Computed values

[LDA] cubic GaIrNbLi (space group F-43m, #216): calculated minimum direct band gap = 1.166 eV
[GLLB-SC] BiSbTe2Br2 (space group Pm), on the lattice of BiSbTe2I2: calculated minimum direct band gap = 2.056 eV
[r²SCAN] rhombohedral Lu4Ba3O9 (space group R3, #146), uniaxial [1-100] strain of +1.5%, laterally clamped: calculated minimum direct band gap = 3.907 eV [lab value: unstrained Lu4Ba3O9 (R3): band gap 5.64 eV (powder, diffuse reflectance)]
[HSE06] Si4GeSn3 (space group Pmm2): calculated minimum direct band gap = 0.502 eV
[HISS+SOC] trigonal Zn2BeTe3 (space group P3m1, #156): calculated minimum direct band gap = 2.805 eV
[HSE06+D3] rhombohedral LaH2Br (space group R-3m, #166), pressurized to 1.5 GPa: calculated minimum direct band gap = 3.602 eV
[HSE06] monoclinic Sn5PbTe6 (space group C2/m, #12): calculated minimum direct band gap = 0.387 eV
[GW (G0W0 from PBE)] HBr phase III, pressurized to 1.5 GPa: calculated minimum direct band gap = 7.052 eV
[r²SCAN0+SOC] hexagonal Ca3BSbO3 (space group P63/mmc, #194): calculated minimum direct band gap = 4.045 eV
[rVV10] monoclinic Zr3S3SeTe2 (space group Cm, #8), -1.5% (001) biaxial strain: calculated minimum direct band gap = 0.236 eV
[HSE06] Ruddlesden-Popper TiSr2O4, +1% (110) biaxial strain: calculated minimum direct band gap = 3.719 eV, strain energy Es = 2.072 meV/atom, avg. in-plane stress (+ = tension) = 2.710 GPa
[revPBE0+SOC] rhombohedral Sc4HgAs4Se (space group R3m, #160), ε_[11-20] = -1.5%, uniaxial: calculated minimum direct band gap = 2.808 eV
[HSEsol] trigonal AlSc2N3 (space group P-3m1, #164), (0001)-plane biaxial strain: -1.5%, cell clamped out of plane: calculated minimum direct band gap = 2.905 eV, strain energy Es = 9.465 meV/atom, avg. in-plane stress (+ = tension) = -9.970 GPa
[vdW-DF2] rhombohedral Cd3Mg2SeTe4 (space group R3m, #160), +2.4% (10-10) biaxial strain: calculated minimum direct band gap = 0.380 eV
[HSE06] cubic ZnMg3O4 (space group Pm-3m, #221), -1% (001) biaxial strain: calculated minimum direct band gap = 5.275 eV
[r²SCAN] monoclinic Pb4S2SeTe (space group C2/m, #12): calculated minimum direct band gap = 0.805 eV